Task: estimate the DFT-PBE result for CuBiO3 (R-3c, #167).
Answer: density 7.780 g/cm³, mean distance to the nearest neighbour 1.964 Å, lattice constant a 5.580 Å, lattice constant c 15.22 Å and mean distance from the Cu site to its 3 nearest neighbours 1.896 Å

Task: estimate the DFT-PBE result for PtPdGeSi (Pmc21, #26).
Answer: density 10.42 g/cm³, mean distance to the nearest neighbour 2.457 Å, lattice constant a 3.631 Å, lattice constant b 6.162 Å, lattice constant c 5.730 Å and mean distance from the Pd site to its 10 nearest neighbours 2.723 Å

Task: estimate the DFT-PBE result for ordered In0.5Al0.5N (P3m1, #156).
Answer: density 5.315 g/cm³, mean distance to the nearest neighbour 1.987 Å, lattice constant a 3.344 Å, lattice constant c 10.96 Å and mean distance from the In site to its 4 nearest neighbours 2.132 Å

Q: What does DFT-PBE give for ordered Ge0.5Sn0.5O2 (F-43m, #216)?
A: The density is 2.806 g/cm³, the mean distance to the nearest neighbour is 1.768 Å, the lattice constant a is 8.455 Å and the mean distance from the Sn site to its 4 nearest neighbours is 1.924 Å.

Task: estimate the DFT-PBEsol result for MgNi2O4 (Fd-3m).
Answer: density 4.977 g/cm³, mean distance to the nearest neighbour 1.944 Å, lattice constant a 8.188 Å and mean distance from the Mg site to its 4 nearest neighbours 1.970 Å

Task: estimate the DFT-PBEsol result for cubic GaAs.
Answer: density 5.214 g/cm³, mean distance to the nearest neighbour 2.464 Å, lattice constant a 5.690 Å and shortest distance from Ga to another atom 2.464 Å
When it is measured, the density is 5.35 g/cm³ (zincblende, 300 K) and a = 5.65 Å (unstrained).

Q: What does DFT-PBE give for CaZnNI (R3m, #160)?
A: The density is 5.154 g/cm³, the mean distance to the nearest neighbour is 2.525 Å, the lattice constant a is 3.657 Å, the lattice constant c is 20.57 Å and the mean distance from the Ca site to its 3 nearest neighbours is 2.473 Å.

Q: What does DFT-PBEsol give for EuCd2Ag3 (Cmmm, #65)?
A: The density is 9.011 g/cm³, the mean distance to the nearest neighbour is 2.888 Å, the lattice constant a is 5.718 Å, the lattice constant b is 9.681 Å, the lattice constant c is 4.663 Å and the mean distance from the Cd site to its 8 nearest neighbours is 2.848 Å.

Task: estimate the DFT-PBE result for Cr2MoO9 (Cmmm, #65).
Answer: density 3.475 g/cm³, mean distance to the nearest neighbour 1.823 Å, lattice constant a 7.025 Å, lattice constant b 12.62 Å, lattice constant c 3.707 Å and mean distance from the Cr site to its 6 nearest neighbours 1.823 Å

Task: estimate the DFT-PBEsol result for HfNiGe (F-43m, #216).
Answer: density 10.64 g/cm³, mean distance to the nearest neighbour 2.504 Å, lattice constant a 5.783 Å and mean distance from the Hf site to its 4 nearest neighbours 2.504 Å

Q: What does DFT-PBEsol give for VN (F-43m, #216)?
A: The density is 5.127 g/cm³, the mean distance to the nearest neighbour is 1.897 Å, the lattice constant a is 4.382 Å and the shortest distance from V to another atom is 1.897 Å.
As measured, VN (Fm-3m) has a density of 6.1 g/cm³ (300 K).

Q: What does DFT-PBE give for CaIrSi3 (I4mm, #107)?
A: The density is 5.973 g/cm³, the mean distance to the nearest neighbour is 2.521 Å, the lattice constant a is 4.217 Å, the lattice constant c is 9.898 Å and the mean distance from the Ca site to its 17 nearest neighbours is 3.250 Å.
Measurements on it find a = 4.196 Å (298 K, powder X-ray diffraction).